Calculated properties

Formula  Space group  System  Functional  Volume [Å³/atom]  experimental value
Cu<sub>3</sub>Sb  P6<sub>3</sub>/mmc  -  GGA-PBEsol  14.3  -
Al5P4Sb  I-4m2  -  N12  21.3  -
SrYGa4  F-43m  -  r²SCAN  20.8  -
ZrBaO<sub>3</sub>  P6<sub>3</sub>/mmc  -  SevenNet-l3i5 (machine-learned potential)  16.0  ZrBaO3 (Pm-3m): volume 14.73 Å³/atom (diffraction)
Ca<sub>2</sub>N<sub>2</sub>S  C2/c  -  SevenNet-l3i5 (machine-learned potential)  17.6  -
MnRh2Al3  P4/mmm  -  PET-OMat-S (machine-learned potential)  13.3  -
Mo<sub>3</sub>AsP<sub>2</sub>  P-62c  -  GGA-PBEsol  14.7  -
CuLaAg<sub>2</sub>  F-43m  -  GGA-PBEsol  20.4  -
A15 AuZr<sub>3</sub>  -  -  r²SCAN  20.9  volume 20.64 Å³/atom (diffraction)
PbNi<sub>2</sub>Pt  I-4m2  -  r²SCAN  14.7  -
Cs3KAu2AsP  Pm  +2% biaxial strain in the (001) plane  GGA-PBEsol  33.4  -
BeTe  R-3m  -  r2SCAN+D3(BJ)  23.4  -